DFT results

| crystal | symmetry | system | method | cell volume per atom [Å³/atom] | expt. |
|---|---|---|---|---|---|
| Al$_{6}$As$_{5}$Sb | P3m1, no. 156 | - | DFT (LDA) | 23.5 | - |
| Pb4SSeTe2 | Pmm2 | - | DFT-PBE | 31.9 | - |
| Hg$_{3}$LiO$_{2}$ | R$\bar{3}$m, no. 166 | - | SevenNet-l3i5 (machine-learned potential) | 20.0 | - |
| CGe$_{4}$Pb$_{3}$Sn$_{2}$ | Imm2, no. 44 | - | DFT-r2SCAN | 27.7 | - |
| HfSSe | P3m1 | P3m1 order with 25% unlike pairs | optB88-vdW | 23.6 | - |
| hexagonal Li3P | P63/mmc | +0.5% biaxial strain in the (11-20) plane | DFT-PBEsol | 14.6 | unstrained Li3P (P63/mmc): volume 14.63 Å³/atom (167 K, diffraction) |
| hcp titanium | - | under uniaxial strain of +1.5% in the [1$\bar{1}$00] direction | DFT (LDA) | 16.2 | unstrained Ti (P63/mmc): volume 17.66 Å³/atom (diffraction) |
| Zr2SSeTe2 | P3m1 | - | PBE+D3(BJ) | 26.2 | - |
| zinc blende ZnSe | F$\bar{4}$3m, no. 216 | at a pressure of 3 GPa | Stillinger-Weber (force field) | 21.8 | ZnSe (F-43m) at ambient pressure: volume 22.55 Å³/atom (diffraction) |
| GeSi | I$\bar{4}$m2, no. 119 | - | DFT-r2SCAN | 16.9 | - |
| GeO$_{4}$Zr | R$\bar{3}$m, no. 166 | - | DFT-PBEsol | 10.0 | GeO4Zr (I41/a): volume 10.41 Å³/atom (diffraction) |
| Ca$_{2}$CdH$_{8}$Sn | P4mm, no. 99 | - | optB88-vdW | 13.1 | - |
| HfO$_{6}$SiSn | P2, no. 3 | under uniaxial strain of +3% in the [010] direction | PET-OMAD-S (machine-learned potential) | 20.0 | - |
| zinc-blende GaN | F-43m | - | GFN1-xTB (tight binding) | 12.9 | GaN (P63mc): volume 11.52 Å³/atom (diffraction) |
| cubic CsO4Cl | F-43m | +3.6% biaxial strain in the (111) plane | RPBE | 26.2 | unstrained CsO4Cl (F-43m): volume 21.01 Å³/atom (diffraction) |
| ScZnInO4 | R3m | - | MACE-MPA-0 (machine-learned potential) | 13.1 | - |